Within PBEsol, W2B (I4/mcm) (-0.75% uniaxial strain along [001]) is found to have a density of states within about 0.2 eV of the Fermi energy of 0.583 states/eV per atom, a strain-induced change in total energy of 0.875 meV atom⁻¹ and a uniaxial stress (tension positive) of -3.094 GPa. Within HSE06, ordered CsLaS0.5Se1.5 (#156) is found to have a formation energy of -2.0 eV per atom. CoNi2InSb (P3m1) was studied in r2SCAN, where its density of states within about 0.2 eV of the Fermi energy equals 0.731 states/eV per atom, its Voigt–Reuss–Hill shear modulus equals 56.07 GPa, its Young's modulus E in the Hill approximation equals 148.7 GPa, its second-order elastic constant C11 equals 234.3 GPa, its second-order elastic constant C12 equals 146.1 GPa and its second-order elastic constant C13 equals 72.30 GPa. CoAg4Cu3 (P3m1) (+0.75% biaxial strain in the (10-10) plane) was studied in LDA, where its density of states within about 0.2 eV of the Fermi energy equals 0.554 states/eV per atom, its spin polarization P close to the Fermi level equals -46.40 % and its largest local magnetic moment (spin contribution) equals 1.734 μ_B. zinc aluminate spinel (#227) ([001], [110] shear strain component = +4.5%) was studied in MGGAC, where its calculated band-gap energy equals 4.8 eV. Within PET-OMAD-S (machine-learned potential), LaLi2NaP2 (#164) is found to have a mean atomic volume of 19 Å³/atom. Ti2Br5Cl (Amm2) was studied in r²SCAN+D3(BJ), where its bulk modulus B equals 16 GPa. Within r2SCAN, Cs2RuI6 (Fm-3m) (on the lattice of Rb2RuI6) is found to have a largest local magnetic moment (spin contribution) of 1.445 μ_B. AgAuS (P21/m) was studied in TASK, where its calculated band-gap energy equals 0.9 eV. Al8Ni3Rh3Ru2 (#123) (P4/mmm atomic arrangement with 67% mixed pairs) was studied in LDA, where its density of states within about 0.4 eV of the Fermi energy equals 0.380 states/eV per atom. Within PBEsol+D3(BJ), PH3 (phosphorus trihydride) (#40) is found to have a mean atomic volume of 12 Å³/atom. In experiments on C22H14 (P-1), the optical gap is 1.78 eV (10 K, reflectance and transmission). C22H14 (pentacene) (#2) was studied in r²SCAN+D4, where its calculated band-gap energy equals 0.7 eV.